Calculated properties

HfTiV4H8 (I-4) (at 4 GPa) was studied in DFT (PBE), where its DOS within ~0.4 eV of EF equals 0.507 states/eV per atom.

Within DFT (PBEsol), KMgNiO6I (P312) ((0001) plane strained biaxially by +1.2%) (remark: doubtful) is found to have a harmonic mean of the directional hole effective masses of 3.775 m_0.

Al2PAs (P-4m2) (on the lattice of Ga2PAs) was studied in GW (G₀W₀@PBE), where its computed band gap equals 1.9 eV.

GeSiO4 (Cmmm) (-1.2% axial strain in the [100] direction) was studied in HSE03, where its computed Eg^dir equals 4.471 eV.

Within DFT (PBEsol), W3MoGeSi7 (Imm2) ((001) plane strained biaxially by -1.2%) is found to have a maximum first-shell bond length around tungsten of 2.689 Å and a strain component in the direction normal to (001) of 0.476 %.

Within MEAM (force field), MnFe2Ni (C2/m) ((001) plane strained biaxially by +2%) is found to have an atomic volume of 12 Å^3/atom.

CuBiBr2I2 (P2/m) was studied in PBE+D3(BJ) (remark: without LO-TO splitting), where its ω_max(Γ) equals 164 1/cm.

NiCuAl2 (P4/mmm) (+3% axial strain in the [001] direction) was studied in revPBE, where its atomic volume equals 13 Å^3/atom.

MgBe2As2 (P-3m1) was studied in DFT-LDA, where its atomic volume equals 15 Å^3/atom.

Within r2SCAN meta-GGA, Ag3Cu2PdSn2 (R3m) (remark: doubtful: it includes the strain energy of another functional's geometry) is found to have a formation energy of 0.0 eV per atom.

Within PET-OMat-S (machine-learned potential), HgMn3S2Te2 (P3m1) is found to have an atomic volume of 28 Å^3/atom.

fluorite-type SrCl2 (Fm-3m) (+1.5% shear strain between [110] and [001]) was studied in HSE06@PBE, where its computed Eg^dir equals 6.808 eV. Experimentally, unstrained SrCl2 (Fm-3m) has a band gap of 7.5 eV (Cl K and L2).

Hf3ZrO8 (Amm2) (+2% uniaxial strain along [001]) was studied in MACE-MPA-0 (machine-learned potential), where its atomic volume equals 12 Å^3/atom.

Within r2SCAN meta-GGA, rhombohedral perovskite BiAlO3 ((0001) plane strained biaxially by +2%) is found to have an atomic volume of 11 Å^3/atom.

Within GFN1-xTB (tight binding), WSSe (P-6m2) is found to have a C33 of 83.59 GPa, a C44 of 15.27 GPa and a Voigt-Reuss-Hill Poisson ratio ν_VRH of 0.227.

Within r2SCAN+rVV10, HfNaTeSe (R3m) (at 8 GPa) is found to have a DOS within ~0.2 eV of EF of 0.384 states/eV per atom and a Fermi-surface average of vF of 5.490 10⁵ m/s.

HfTa2Nb4N7 (Cm) ((001) plane strained biaxially by +1%) was studied in r2SCAN meta-GGA, where its atomic volume equals 11 Å^3/atom.

Ca3ZnO4 (Pm-3m) was studied in DFT (PBE), where its formation energy equals -2.5 eV per atom.

β-cristobalite SiO2 (I-42d) ((001) in-plane biaxial strain of +1.5%, no out-of-plane cell relaxation) was studied in non-SCC DFTB (tight binding), where its strain energy Es equals 0.964 meV per atom and its mean in-plane normal stress in the tension-positive convention equals 0.724 GPa.

Within r2SCAN meta-GGA, Zr2CSn MAX phase is found to have a unit cell dimension a of 3.379 Å, a cell parameter along the c axis of 14.63 Å, a crystal density of 7.186 g/cm³, a mean NN distance of 2.512 Å, a smallest first-neighbour distance of carbon of 2.315 Å and a maximum first-shell bond length around carbon of 2.315 Å. Experimentally, it has a = 3.358, c = 14.57 Å (211 MAX phase) and a density of 7.16 g/cm³ (211 MAX phase, theoretical density from lattice parameters).

Within AM05, HfW (P4/mmm) is found to have an atomic volume of 18 Å^3/atom.

Within HSE06@PBE, 4H-ZnS is found to have a computed band gap of 3.2 eV. When ZnS (P63mc) is measured, the band gap is 3.85 eV (4H).

Within HSE06@PBE, CsBr (Fm-3m) (in the unit cell of CsCl) is found to have a computed band gap of 5.8 eV. Experimentally, unstrained CsBr (CsCl type, Pm-3m) has a band gap of 7.3 eV (mostly low-temperature values).

Within PBE+U, Mn11HgO16 (C2) is found to have a unit cell dimension a of 9.745 Å, a length of lattice vector b of 8.276 Å, a cell parameter along the c axis of 8.387 Å and a conventional unit cell angle β of 90.00 degrees.